Simulation summary

Compound & Space group & Case & Method & Atomic volume [Å3/atom] & expt. \\
\hline
SnGeSe2 & R-3m & - & rVV10 & 26.2 & - \\
orthorhombic GaB$_{5}$N$_{4}$As$_{2}$ & No. 38 & - & GFN1-xTB (tight binding) & 12.4 & - \\
rhombohedral Pb$_{2}$ZrHfO$_{6}$ & No. 160 & -0.8% uniaxial strain along [0001] & DFT-LDA & 13.9 & - \\
GeHf5N8 & I-4 & - & PET-OMat-S (machine-learned potential) & 14.7 & - \\
orthorhombic TiBi$_{2}$S$_{6}$ & No. 43 & -0.75% biaxial strain in the (001) plane & GGA-PBE & 35.4 & - \\
rhombohedral GaAl$_{6}$As$_{6}$Bi & No. 160 & - & optB88-vdW & 24.9 & - \\
monoclinic Zn$_{3}$STe$_{2}$ & No. 8 & +3% biaxial strain in the (010) plane & GGA-PBE & 27.1 & - \\
hexagonal Ni$_{6}$TiSi$_{2}$ & No. 174 & at 9 GPa & GGA-PBEsol & 10.6 & - \\
tetragonal AgInW$_{2}$O$_{8}$ (silver indium tungsten oxide) & No. 82 & - & GGA-PBE & 12.8 & AgInW2O8 (P2/c): volume 12.95 Å³/atom (diffraction) \\
monoclinic ordered Ca$_{0.5}$Ba$_{0.5}$O$_{2}$ & No. 14 & - & MACE-MPA-0+D3(BJ) (machine-learned potential) & 15.4 & - \\
monoclinic ordered Ge$_{2.5}$Sn$_{0.5}$N$_{4}$ & No. 6 & +0.5% biaxial strain in the (100) plane & r²SCAN & 13.1 & - \\
trigonal TiSiC$_{2}$ & No. 156 & at 12 GPa & GGA-PBE & 11.1 & - \\
monoclinic In$_{5}$GaAs$_{6}$ & No. 8 & +2.4% biaxial strain in the (001) plane & GGA-PBE & 29.6 & - \\
orthorhombic SrIrCd$_{4}$ & No. 51 & +1.5% biaxial strain in the (001) plane & PET-MAD-S 1.6 (machine-learned potential) & 24.1 & - \\
monoclinic Sc$_{2}$GaN$_{3}$ & No. 12 & -1% uniaxial strain along [100] & PET-MAD-S 1.6 (machine-learned potential) & 10.7 & - \\
rhombohedral Ca$_{2}$N (calcium subnitride) & No. 166 & - & LAK & 24.3 & volume 24.02 Å³/atom (298 K, diffraction) \\